DFT results

Zn2NbTi2Sc (space group P4/mmm) by GGA-PBE -> density 5.78 g/cm³, energy above competing phases 22 meV/atom, cohesive energy 4.17 eV/atom, states at Fermi level 1.29 per eV per atom
Y5P4 (space group R-3m), spin-restricted by r²SCAN -> calculated band gap 0.0 eV
Li5HS2 (space group P63/mmc) by GGA-PBE -> bulk modulus 37 GPa
Cr2TlF6 (space group C2) by r2SCAN+U -> density 4.50 g/cm³, energy above competing phases 73 meV/atom
ZrRaSe3 (space group Pm-3m) by r2SCAN+rVV10 -> calculated band gap 0.4 eV
KCdP (space group P-6m2) by an optimally tuned hybrid (PBE-based, with a spin-orbit correction) -> calculated excess of the least direct gap over the band gap, by the optimally tuned hybrid 0.12 eV
LiAsSe2 (space group P21/c) by r2SCAN+rVV10 -> volume 22 Å³/atom; vs lab value: LiAsSe2 (Cc): volume = 21.74 Å³/atom (100 K, diffraction)
LiLa2OsO6 (space group P21/c) by r²SCAN -> largest atomic moment 1.33 μB, magnetisation 0.00 T, lead of parallel spins over the best other order -19 meV per magnetic atom; vs lab value: ordered moment = 1.81 μB (for Os, at 3.5 K, by neutron diffraction, on a powder)
VMnCuO4 (space group Cmcm) by GGA-PBE -> energy of formation -1.7 eV/atom
TaTiB4 (space group P6/mmm) by r²SCAN -> volume 9 Å³/atom
Ni6YB4 (space group P-6m2) by r²SCAN -> volume 10 Å³/atom
ReW3 (space group Pm-3n) by r²SCAN -> volume 16 Å³/atom
Mo2SrKO6 (space group F-43m) by r2SCAN+U -> energy of formation -2.4 eV/atom
cubic perovskite NbBaO3 (space group Pm-3m) by r²SCAN -> density 6.70 g/cm³, energy above competing phases -34 meV/atom, cohesive energy 6.51 eV/atom
GaCu5Mn2As2 (space group I4/mmm) by r2SCAN+rVV10 -> net moment 0.0 μB/atom
CuLi4NCl2 (space group Immm) by HSE -> energy of formation -1.1 eV/atom
Bi2Y6Se5S7 (space group Pm) by r2SCAN+D4 -> density 4.67 g/cm³, energy above competing phases 61 meV/atom
Si4BiAs5 (space group P-3m1) by r2SCAN+rVV10 -> shear modulus 24 GPa, Young's modulus 58 GPa
CaCuGe2O6 (space group C2/c) by r²SCAN -> calculated band gap 0.9 eV
FeYb2P2 (space group Ibam) by r²SCAN -> volume 20 Å³/atom
KAlGe (space group P4/nmm) by r²SCAN -> density 3.02 g/cm³, energy above competing phases -85 meV/atom, cohesive energy 3.05 eV/atom, states at Fermi level 0.15 per eV per atom
CrLi3H6 (space group R-3) by r²SCAN -> largest atomic moment 2.10 μB, magnetisation 0.00 T, lead of parallel spins over the best other order -6 meV per magnetic atom
Ca3SbN (space group Pm-3m) by r²SCAN -> density 3.74 g/cm³, cohesive energy 4.02 eV/atom
CoBi2O6 (space group P42/mnm) by r2SCAN+U -> density 8.30 g/cm³, energy above competing phases 44 meV/atom, states at Fermi level 0.14 per eV per atom